Volume, by material and method

cubic NaTaO3: measured: 12.15 Å³/atom (diffraction) | calculated: PBE 12.6 Å³/atom; r2SCAN 12.27 Å³/atom; LDA 12.04 Å³/atom; PBEsol 12.32 Å³/atom; HSE06 12.23 Å³/atom
SiO2 (C2/c): measured: 17.22 Å³/atom (diffraction) | calculated: PBEsol 15.11 Å³/atom; r2SCAN 17.94 Å³/atom; PET-MAD-S 1.6 (machine-learned potential) 14.43 Å³/atom; Tersoff (force field) 15.98 Å³/atom; LDA 12.79 Å³/atom
BaHg2Tl2 (P42/mnm): measured: 29.02 Å³/atom (293 K, diffraction); 28.95 Å³/atom (293 K, diffraction) | calculated: r²SCAN+rVV10 29.45 Å³/atom; r2SCAN 30.48 Å³/atom
Sn(OH)Cl3·3H2O (P21/c): measured: 13.15 Å³/atom (diffraction) | calculated: r²SCAN+rVV10 12.34 Å³/atom
Sr2(NO3)(OH)3 (P-62m): measured: 11.20 Å³/atom (293 K, diffraction) | calculated: r2SCAN 11.17 Å³/atom; HSE06 11.34 Å³/atom; PW91 11.5 Å³/atom; PBEsol 11 Å³/atom; PBE 11.64 Å³/atom
Hf2CuSb3 (P-4m2): measured: 22.03 Å³/atom (diffraction) | calculated: r2SCAN 21.71 Å³/atom; HSE06 21.71 Å³/atom; PBEsol 21.06 Å³/atom; OFR2 21.22 Å³/atom; PBE 21.99 Å³/atom
Cs2LiVO4 (Cmc21): measured: 19.02 Å³/atom (diffraction) | calculated: PBE 19.81 Å³/atom; r²SCAN+rVV10 18.38 Å³/atom; PET-OMAD-S+D3(BJ) (machine-learned potential) 17.52 Å³/atom; PBEsol 18.49 Å³/atom; r2SCAN 18.92 Å³/atom
Eu2(C2O4)(HPO3)2·4H2O (P-1): measured: 10.88 Å³/atom (296 K, diffraction) | calculated: r2SCAN 10.8 Å³/atom
RbTb2Ag3Te5 (Cmcm): measured: 30.29 Å³/atom (293 K, diffraction) | calculated: r²SCAN+rVV10 30.16 Å³/atom
Rb2USi4O12 (P-1): measured: 15.75 Å³/atom (293 K, diffraction) | calculated: r²SCAN+rVV10 15.2 Å³/atom; r2SCAN 15.72 Å³/atom
C6H4N2S3 (Cc): measured: 12.97 Å³/atom (100 K, diffraction) | calculated: r²SCAN+rVV10 12.6 Å³/atom
RbY(SeO3)2 (Pnma): measured: 17.33 Å³/atom (298 K, diffraction) | calculated: r2SCAN 17.62 Å³/atom; r²SCAN+rVV10 16.75 Å³/atom